Calculated properties

* In₃AuP₂Te₂ (P4̄m2): GAM calculated band gap 0.00 eV
* Zn₂HgCd₅S₈ (P3m1): DD-PBE0 calculated band gap 1.86 eV
* hexagonal CoMnGe (P6₃/mmc): HSE06 calculated band gap 0.00 eV
* AgPdSr₂ (P4/mmm): HISS calculated band gap 0.00 eV
* TiMoWC₃ (P6̄): HSE06 calculated band gap 0.00 eV
* Ga₃YN₄ (I4̄2m): optB88-vdW calculated band gap 1.61 eV
* zirconium(IV) nitride (R3̄m), under biaxial strain of -0.8% in the (0001) plane: LDA calculated band gap 0.96 eV [measured: unstrained Zr3N4 (phase not stated): band gap = 2.2 eV (approximate value)]
* TiGeO₄ (Pmc2₁): HSE06 calculated band gap 4.48 eV
* CuHf₄Sc (P4/mmm): HSE06 calculated band gap 0.00 eV
* Sr4SbTe2Cl (I4/mmm), -1.2% biaxial strain in the (100) plane: HSE06 calculated band gap 1.67 eV
* LiHgBr3 (C2/m), -0.5% biaxial strain in the (001) plane: sX-LDA calculated band gap 2.72 eV
* Ta₂ZrC (Cmmm), under biaxial strain of -1% in the (001) plane: HSE06 calculated band gap 0.00 eV
* Al₄S₄BrClI₂ (P1): HSE06+D3(BJ) calculated band gap 2.80 eV
* SnIrSe₄ (C2/m), +1.6% biaxial strain parallel to (100), zero out-of-plane strain: HSE06+D3(BJ) calculated band gap 0.00 eV
* Ir₃Co₅Nb₄ (P2/m): HSE12s calculated band gap 0.00 eV
* Ca₆La₃SrBa₂ (I4mm): HISS calculated band gap 0.00 eV
* wolframite-type MgWO4 (P2/c), +1% biaxial strain in the (001) plane: r²SCANh calculated band gap 4.70 eV [measured: unstrained MgWO4 (wolframite, monoclinic, P2/c): band gap = 4.06 eV]
* Sn₆SiC (P3m1): r²SCAN+rVV10 calculated band gap 0.00 eV
* InSnRbF₆ (P1): RS-DDH calculated band gap 6.95 eV
* ZrNb₂Mg₂ (I4/mmm): r²SCAN calculated band gap 0.00 eV
* Nowotny–Juza lithium zinc arsenide, [110] axis strained uniaxially by -2%: M11 calculated band gap 5.51 eV [measured: unstrained LiZnAs (F-43m): band gap = 1.51 eV]
* CdI2-type silicon disulfide: r²SCAN0 calculated band gap 3.22 eV
* ZnCd₃Te₃S (Pmm2), [001] axis strained uniaxially by -1%: HSE06 calculated band gap 1.29 eV
* AlInSc₂N₄ (R3̄m), [0001] axis strained uniaxially by +1%: LDA calculated band gap 1.27 eV
* ordered CdSe₀.₅S₀.₅ (P3m1): HSE06 calculated band gap 1.69 eV
* CdInCsBr₆ (P312): r²SCAN calculated band gap 3.30 eV
* NaSbSe₂ (R3̄m), under biaxial strain of -0.75% in the (112̄0) plane: HSE06 calculated band gap 1.09 eV [measured: unstrained NaSbSe2 (Fm-3m): band gap = 1.3 eV (298 K, approximate)]
* aluminium sulfide (P3m1): HSE06+D3(BJ) calculated band gap 2.81 eV [measured: Al2S3 (wurtzite): band gap = 4.1 eV (298 K)]
* B₂PSb (R3m): QSGW calculated band gap 1.13 eV
* SnTi₂Mg (P4/mmm): LDA calculated band gap 0.00 eV
* tungsten disilicide (Fddd): HISS calculated band gap 0.00 eV [measured: WSi2 (hexagonal, P6222): band gap = 0.4 eV (film, thermal gap from intrinsic region above 800 K, metastable phase, sheet resistivity vs temperature)]
* Ga₃B₂Sb₅ (Imm2): LDA (remark: doubtful: the gap is so narrow that the bands may be crossed or inverted) calculated band gap 0.06 eV